DFT results

Task: estimate the PBEsol result for hexagonal magnesium sulphide (MgS) (P6₃mc, #186) (under biaxial strain of -2.25% in the (11-20) plane).
Answer: electron effective mass 0.25 electron masses

Q: What does PBEsol give for tetragonal Ti₂IrCu (P4/mmm, #123) (using the Ti₂CoCu cell parameters)?
A: The mean distance to the nearest neighbour is 2.575 Å and the mean distance from the Ir site to its 8 nearest neighbours is 2.620 Å.

Q: What does PBE+D3(BJ) give for hexagonal InVO₂Se₂ (P-6m2, #187)?
A: The magnetic moment is 0.08 μB per atom.

Task: estimate the r2SCAN result for monoclinic Y₂HfTiO₇ (Cm, #8) (pressurized to 10 GPa).
Answer: volume 11.8 Å³ per atom

Task: estimate the SevenNet-l3i5 (machine-learned potential) result for tetragonal Sr₂HfTiO₆ (I4/m, #87) (remark: without LO-TO splitting).
Answer: highest zone-center phonon 797 cm⁻¹

Q: What does PET-OMAD-S (machine-learned potential) give for trigonal Cd₂MgSe₃ (P3m1, #156)?
A: The bulk modulus is 49 GPa.

Q: What does LDA give for trigonal Si₃H (P-3m1, #164) (under biaxial strain of -2% in the (0001) plane)?
A: The volume is 16.8 Å³ per atom.

Task: estimate the LDA result for trigonal titanium(III) chloride (TiCl₃) (P-31m, #162).
Answer: volume 20.8 Å³ per atom
Experimentally, TiCl3 (R-3) has a volume of 24.04 Å³/atom (diffraction).

Q: What does PBE+D4 give for rhombohedral CuSbOSe (R3m, #160) (pressurized to 8 GPa)?
A: The volume is 17.1 Å³ per atom.

Q: What does r2SCAN give for brannerite-type zinc metavanadate (under biaxial strain of -2.4% in the (001) plane)?
A: The calculated smallest direct gap is 2.636 eV.
As measured, unstrained ZnV2O6 (C2/m) has a smallest direct gap of 2.6 eV (powder, diffuse reflectance).

Task: estimate the PBE+D3(BJ) result for NbCl4 (C2/m) (at 2 GPa).
Answer: longest distance from Cl to its first shell of neighbours 2.516 Å and change in volume -8.680 %

Task: estimate the PBEsol result for orthorhombic ScZrVMn (Pmmm, #47) (+4.5% shear, axes [100] and [010]) (remark: not the ground state).
Answer: density of states within about 0.2 eV of the Fermi level 1.388 states/eV per atom, mean Fermi velocity 2.353 10⁵ m/s, spin polarisation near the Fermi level -31.87 %, largest spin moment on one atom 1.726 μB, energy relative to the unstrained cell 3.908 meV/atom and shear stress 1.759 GPa